Calculated properties

Within PBEsol, a neutral P monovacancy in AuBaP in P-3m1, no. 164 (54-site supercell) is found to have an electronic DOS in a window of about ±0.4 eV centered on the Fermi energy of 0.269 states/eV per atom.
La2Cu4As3 in I-4m2 was studied in optPBE-vdW, where its calculated band gap E$_{g}$ equals 0.00 eV.
Within PBEsol, CaF$_{6}$In in Fm-3m, no. 225 (remark: without LO-TO splitting) is found to have a top zone-centre optical mode of 526 cm⁻¹.
Cd on the Si site in orthorhombic platinum monosilicide in Pnma, no. 62 (substitution level 1/16) was studied in optPBE-vdW, where its electronic DOS in a window of about ±0.4 eV centered on the Fermi energy equals 0.246 states/eV per atom.
AuLaS$_{2}$(10-10) in R-3m, no. 166 (thickness t = 7.7 Å) was studied in r2SCAN, where its E$_{vac}$ − E$_{CBM}$ equals 4.13 eV.
Within PBEsol, a neutral F self-interstitial in CsF$_{6}$GaSn in P1, no. 1 (27-site supercell) (remark: doubtful: differences from other cells or methods may come from unequal k-meshes, smearings or other settings) is found to have a maximum site-projected spin moment of 0.197 μ_B.
hexagonal close-packed elemental ruthenium was studied in PBEsol+SOC, where its calculated band gap E$_{g}$ equals 0.00 eV. As measured, Ru (P63/mmc) has a band gap of 0 eV (a metal, no gap).
Within HSE06, a two-dimensional (2D) nanosheet of Hf$_{2}$PtSe$_{4}$Te$_{2}$ (remark: doubtful) is found to have a valence band maximum below the vacuum level of 5.16 eV.
Within PBEsol+DMFT, Al$_{5}$Co$_{2}$Ta(1 0 0) in I4/mmm, no. 139 (thickness t = 5.8 Å) is found to have a calculated band gap E$_{g}$ of 0.00 eV.
GaH$_{6}$Na$_{3}$ in Fm-3m, no. 225 was studied in SG4, where its max. Γ phonon freq. (computed cell) equals 1635 cm⁻¹, its ν$_{H}$ equals 0.377, its longitudinal wave speed c$_{L}$ in a polycrystal equals 4.481 km s⁻¹, its v$_{t}$ (polycrystal) equals 1.993 km s⁻¹ and its elastic Debye temperature θ$_{D}$ equals 295.7 K.
Within vdW-DF-C09, Cr$_{2}$O$_{11}$Ta$_{2}$ in R-3m, no. 166 is found to have a calculated widest gap in the density of states around E$_{F}$ of 1.873 eV and a calculated gap between the highest occupied and lowest unoccupied levels of 1.873 eV.
Within HISS, a (101)-oriented slab of Ag$_{6}$Al (around 9 Å thick, {771} surface in the parent cubic setting, substitutional Cu on the outermost Ag sites) is found to have a calculated band gap E$_{g}$ of 0.00 eV.